compound & symmetry & case & theory & remark & volume [Å³/atom] & experimental value \\
\hline
Ti2InAl & P4/mmm & +1.6% biaxial strain in the (100) plane & r2SCAN meta-GGA & - & 18 & - \\
VFe5Cu2 & I4/mmm, tetragonal & - & DFT (PBEsol) & doubtful & 11 & - \\
Pb3SnS4 & Pm-3m, cubic & - & PET-MAD-S 1.6 (machine-learned potential) & - & 26 & - \\
Sb3Se4 & P63/m, hexagonal & - & DFT (PBEsol) & - & 27 & - \\
TaSb & P213, cubic & - & DFT (PBEsol) & - & 19 & - \\
half-Heusler ErNiBi & - & - & HSE06 hybrid DFT & - & 22 & - \\
Mg6SnSiNF & F-43m & - & DFT (PBEsol) & - & 16 & - \\
LuF3 & Pm-3m & +2.4% uniaxial strain along [001] & MACE-MPA-0 (machine-learned potential) & - & 20 & - \\
K3In2Br5 & I4/mmm, tetragonal & -1.2% biaxial strain in the (100) plane & PET-OMat-S (machine-learned potential) & - & 37 & - \\
Li2O & Pnma & -1.5% uniaxial strain along [001] & DFT (PBEsol) & - & 8 & unstrained Li2O (Fm-3m): volume 8.19 Å³/atom (diffraction) \\
MgHg2SSe2 & P3m1, trigonal & - & vdW-DF-cx & - & 22 & - \\
PbS & R3m, rhombohedral & - & r2SCAN meta-GGA & - & 32 & PbS (Fm-3m): volume 25.98 Å³/atom (200 K, diffraction) \\
AuPbBi & P3m1, trigonal & - & r2SCAN meta-GGA & - & 30 & - \\
SrTiH4 & R-3m & at 2 GPa & r2SCAN meta-GGA & - & 10 & - \\
Lu3InC & Pm-3m, cubic & - & r2SCAN meta-GGA & - & 22 & - \\
W2Si3C5 & Imm2, orthorhombic & - & DFT (PBEsol) & - & 11 & - \\
CaMgPb2P4 & I-42m & - & r2SCAN meta-GGA & - & 29 & - \\
CoAlSn & Pnma, orthorhombic & - & PET-OMat-S (machine-learned potential) & - & 17 & - \\
Hg4SSe3 & C2/m, monoclinic & - & MACE-MPA-0 (machine-learned potential) & - & 24 & - \\
MgCu2SiSSe3 & Cm & Cm order with 67% unlike pairs & DFT (PBEsol) & - & 21 & - \\
B3AlAs4 & Amm2, orthorhombic & - & DFT (PBEsol) & - & 16 & - \\
C3BrN & P21/m, monoclinic & - & rev-vdW-DF2 & - & 19 & - \\
ZrSn2PtSe8 & P2/m, monoclinic & at 3 GPa & rev-vdW-DF2 & - & 23 & - \\
Na2LaReN4 & I-4, tetragonal & - & HSE06 hybrid DFT & - & 18 & - \\